NaFeF3 (R-3, no. 148); r2SCAN (remark: the magnetic order is undecided); maximum atomic magnetic moment μ_max 3.46 μ_B; spontaneous magnetization 0.73 T; energy gain of the FM state over the most stable alternative spin configuration 0.0 meV per magnetic atom; vs observed: NaFeF3 (Pnma): ordered moment 4.246 μB (for Fe, 2 K, neutron powder diffraction)
Nb2Ni3Ga (P63/mmc); r2SCAN; maximum atomic magnetic moment μ_max 0.55 μ_B; spontaneous magnetization 0.38 T; Fermi-level spin polarization magnitude 42 %; energy gain of the FM state over the most stable alternative spin configuration 14 meV per magnetic atom
CoSnF4 (C2/c, no. 15); r2SCAN+U; maximum atomic magnetic moment μ_max 2.63 μ_B; spontaneous magnetization 0.00 T; energy gain of the FM state over the most stable alternative spin configuration -14.5 meV per magnetic atom
Ce2FeGa6 (Fm-3m, no. 225); r2SCAN; maximum atomic magnetic moment μ_max 2.63 μ_B; spontaneous magnetization 0.04 T; Fermi-level spin polarization magnitude 40 %; energy gain of the FM state over the most stable alternative spin configuration -16 meV per magnetic atom
Li5VF8 (Cmmm, no. 65); r2SCAN+U (remark: the magnetic order is undecided); maximum atomic magnetic moment μ_max 1.51 μ_B; spontaneous magnetization 0.17 T; energy gain of the FM state over the most stable alternative spin configuration 0.0 meV per magnetic atom
EuRhSi (P4/nmm, no. 129); r2SCAN; maximum atomic magnetic moment μ_max 6.85 μ_B; spontaneous magnetization 0.00 T; Fermi-level spin polarization magnitude 0.0 %; energy gain of the FM state over the most stable alternative spin configuration -1 meV per magnetic atom
Mn9Ga7Ge4 (P4mm); r2SCAN; maximum atomic magnetic moment μ_max 3.59 μ_B; spontaneous magnetization 0.16 T; Fermi-level spin polarization magnitude 15 %; energy gain of the FM state over the most stable alternative spin configuration -73 meV per magnetic atom
Fe2Ni3Pd3 (R-3m, no. 166); r2SCAN; maximum atomic magnetic moment μ_max 3.40 μ_B; spontaneous magnetization 1.12 T; Fermi-level spin polarization magnitude 54 %; energy gain of the FM state over the most stable alternative spin configuration 84.1 meV per magnetic atom
BiCoF8 (Cmmm); r2SCAN+U; maximum atomic magnetic moment μ_max 2.91 μ_B; spontaneous magnetization 0.00 T; energy gain of the FM state over the most stable alternative spin configuration -12 meV per magnetic atom
Au2ReCl6 (Fm-3m, no. 225); r2SCAN; maximum atomic magnetic moment μ_max 1.61 μ_B; spontaneous magnetization 0.00 T; Fermi-level spin polarization magnitude 0.0 %; energy gain of the FM state over the most stable alternative spin configuration -79 meV per magnetic atom
KBaCd2Tl2 (P63/mmc, no. 194); r2SCAN; maximum atomic magnetic moment μ_max 0.05 μ_B; spontaneous magnetization 0.03 T; Fermi-level spin polarization magnitude 52 %; energy gain of the FM state over the most stable alternative spin configuration 3 meV per magnetic atom
natrochalcite-type NaCo2Mo2O10H3; r2SCAN+U; maximum atomic magnetic moment μ_max 2.62 μ_B; spontaneous magnetization 0.00 T; energy gain of the FM state over the most stable alternative spin configuration -3 meV per magnetic atom
ilmenite-type MnSnO3; r2SCAN+rVV10; maximum atomic magnetic moment μ_max 4.14 μ_B; spontaneous magnetization 0.00 T; energy gain of the FM state over the most stable alternative spin configuration -21 meV per magnetic atom
AgMnF3 (C2/m, no. 12); r2SCAN+U (remark: the magnetic order is undecided); maximum atomic magnetic moment μ_max 4.20 μ_B; spontaneous magnetization 0.83 T; energy gain of the FM state over the most stable alternative spin configuration 0.0 meV per magnetic atom
MgPuO2(OH)4·2H2O (P1, no. 1); r2SCAN+rVV10 (remark: the magnetic order is undecided); maximum atomic magnetic moment μ_max 1.71 μ_B; spontaneous magnetization 0.16 T; energy gain of the FM state over the most stable alternative spin configuration 0.1 meV per magnetic atom
Li6CuFe2O10 (C2/m, no. 12); r2SCAN+U (remark: the magnetic order is undecided); maximum atomic magnetic moment μ_max 2.52 μ_B; spontaneous magnetization 0.07 T; energy gain of the FM state over the most stable alternative spin configuration -1 meV per magnetic atom
Fe7Ge4O16 (P2/m, no. 10); r2SCAN+U; maximum atomic magnetic moment μ_max 4.01 μ_B; spontaneous magnetization 1.19 T; energy gain of the FM state over the most stable alternative spin configuration 2 meV per magnetic atom
Nb3Mn2FeB3 (Cmcm, no. 63); r2SCAN; maximum atomic magnetic moment μ_max 3.79 μ_B; energy gain of the FM state over the most stable alternative spin configuration -194.3 meV per magnetic atom
K2CoPdF6 (P21/c, no. 14); r2SCAN+U; maximum atomic magnetic moment μ_max 2.57 μ_B; spontaneous magnetization 0.08 T; energy gain of the FM state over the most stable alternative spin configuration -134 meV per magnetic atom
BaNiCrF7 (Imma, no. 74); PBE; maximum atomic magnetic moment μ_max 2.35 μ_B; spontaneous magnetization 0.08 T; energy gain of the FM state over the most stable alternative spin configuration -18 meV per magnetic atom
Eu3Cr2O7 (I4/mmm); r2SCAN; maximum atomic magnetic moment μ_max 6.46 μ_B; spontaneous magnetization 0.00 T; Fermi-level spin polarization magnitude 0.0 %; energy gain of the FM state over the most stable alternative spin configuration -37 meV per magnetic atom
MnFeO3(OH) (C2/m, no. 12); r2SCAN+rVV10; maximum atomic magnetic moment μ_max 3.84 μ_B; spontaneous magnetization 0.40 T; energy gain of the FM state over the most stable alternative spin configuration -72 meV per magnetic atom
Ba3Bi2CrO3 (P-6m2, no. 187); r2SCAN; maximum atomic magnetic moment μ_max 2.28 μ_B; spontaneous magnetization 0.00 T; Fermi-level spin polarization magnitude 0.0 %; energy gain of the FM state over the most stable alternative spin configuration -192 meV per magnetic atom
BaAuRuO5 (Imma); r2SCAN; maximum atomic magnetic moment μ_max 1.47 μ_B; spontaneous magnetization 0.00 T; energy gain of the FM state over the most stable alternative spin configuration -29 meV per magnetic atom